DFT results

(11-20)-oriented rhombohedral ordered In0.5Al0.5N surface (space group R3m), t_film = 8.3 Å | HSE06@PBE | ionization potential: 5.96 eV
rhombohedral MgSnSSe (space group R3m) | LDA | formation energy: -0.89 eV per atom
rhombohedral MgZnSSe (space group R3m) | MACE-MPA-0 (machine-learned potential) | formation energy: -1.03 eV per atom
rock-salt TiN (space group Fm-3m), (001) surface, 14.9 Å film | PBEsol | work function: 3.01 eV [expt.: TiN (Fm-3m): work function 3.74 eV]
FeB-type titanium monosilicide, niobium atom occupying a titanium lattice site, dopant: Nb, 25% | PBEsol (remark: doubtful: the average over energy may be far from the value at the Fermi level itself, and can even change the other way) | density of states within about 0.4 eV of the Fermi level: 0.469 states/eV per atom
hexagonal VWN2 (space group P-6m2) | LDA (remark: doubtful: it includes the strain energy of another functional's geometry) | formation energy: -1.33 eV per atom
(11-20)-oriented rhombohedral NaSn2As2 surface (space group R-3m), t_film = 8.1 Å | PBE | surface energy: 0.55 J/m²
(11-20)-oriented hcp metallic rhodium surface, t_film = 9.5 Å | PBEsol | work function: 4.82 eV [expt.: Rh (phase not stated): work function 4.8 eV (polycrystal, from Richardson plot, thermionic emission)]
orthorhombic RhCuF8 (space group Imm2) | LDA | largest spin moment on one atom: 0.760 μB
rhombohedral thallous oxide (space group R-3m), freestanding sheet, 2-layer slab | PBE+D3(BJ) (remark: doubtful) | height between the outermost atoms: 9.347 Å | mean spacing of the layers: 6.304 Å
(11-20)-oriented trigonal GaAl2P3 surface (space group P3m1), t_film = 5.8 Å | optB88-vdW | calculated smallest direct gap: 0.614 eV
tetragonal In3P2As (space group I4/mmm), zinc atom occupying an indium lattice site (next to 1 As and 5 P), 1 in every 15 substituted | r2SCAN | density of states within about 0.4 eV of the Fermi level: 0.445 states/eV per atom
rhombohedral In7PAs6 (space group R3) | HSE06 | calculated widest gap near the Fermi level: 0.500 eV | calculated gap between filled and empty levels: 0.500 eV
(100)-oriented tetragonal Co2NiSi6 surface (space group I4/mmm), t_film = 5.7 Å | PET-OMat-S (machine-learned potential) | surface energy: 1.58 J/m²
tetragonal BiInH6 (space group P4/mmm), neutral bismuth vacancy, supercell of 32 atoms | PBEsol | mean outward shift of the defect site's first shell of neighbours: 0.169 Å | largest shift of a host atom: 0.218 Å
(010)-oriented orthorhombic ScGaAlN3 surface (space group Imm2), t_film = 4.4 Å | PET-OMat-S (machine-learned potential) | surface energy: 0.87 J/m²
(11-20)-oriented hexagonal BaAgBi surface (space group P6_3/mmc), t_film = 9.8 Å | PBEsol | ionization potential: 3.54 eV
orthorhombic CsCu2I3 (space group Cmcm), neutral native cesium interstitial, supercell of 24 atoms | PBE | largest shift of a host atom: 1.333 Å
SiO2 (space group Pna21) | non-SCC DFTB (tight binding) | volume: 13.9 Å³ per atom [expt.: SiO2 (P3221): volume 12.56 Å³/atom (298 K, diffraction)]
orthorhombic ordered Sn0.5Si0.5O2 (space group Cmmm) | RPBE | volume: 10.6 Å³ per atom
YBr (space group P-3m1), sheet, 2 layers | rVV10 | density of states within about 0.2 eV of the Fermi level: 1.371 states/eV per atom
orthorhombic Cs2LiVS4 (space group Fddd) | PBEsol | volume: 29.8 Å³ per atom [expt.: volume 29.98 Å³/atom (diffraction)]
BiSb3Te6, freestanding sheet | HSE06@PBE | electron affinity: 4.17 eV
monoclinic CrPd3Co2O6 (space group C2/m) | PBEsol | density of states within about 0.4 eV of the Fermi level: 0.373 states/eV per atom | spin polarisation near the Fermi level: 17.51 % | largest spin moment on one atom: 2.160 μB
orthorhombic PtPdNi2 (space group Pmmm) | PBE | lowest optical phonon at the zone centre (negative if imaginary): 84.34 cm⁻¹
SnGeSi (space group P3m1), Bi substituting for Ge (next to 1 Ge and 3 Sn), 1 in 8 | PET-MAD-S 1.6 (machine-learned potential) | substitution energy: 0.88 eV
rhombohedral BAlP2 (space group R3m), neutral aluminum vacancy, supercell of 28 atoms | PW91 (remark: doubtful: the moment doesn't fit the electron count, so bands are partly filled on this k-mesh) | net spin moment of the cell: 0.746 μB | largest spin moment on one atom: 0.139 μB
TaSn3Se8 (space group P2/m), sheet, 1 layer | PBEsol | work function: 5.32 eV
(001)-oriented cubic tin monocarbide surface (space group Fm-3m), t_film = 4.7 Å | PBEsol (remark: doubtful) | density of states within about 0.2 eV of the Fermi level: 0.655 states/eV per atom
(100)-oriented orthorhombic PdNi2 surface (space group Immm), t_film = 5.3 Å | PBE | surface energy: 1.90 J/m²
hexagonal Ti2NBr (space group P-6m2) | PBE | bulk modulus: 126 GPa
(010)-oriented monoclinic NaY2ScS4 surface (space group C2/m), t_film = 5.8 Å | vdW-DF-cx | calculated band gap: 0.00 eV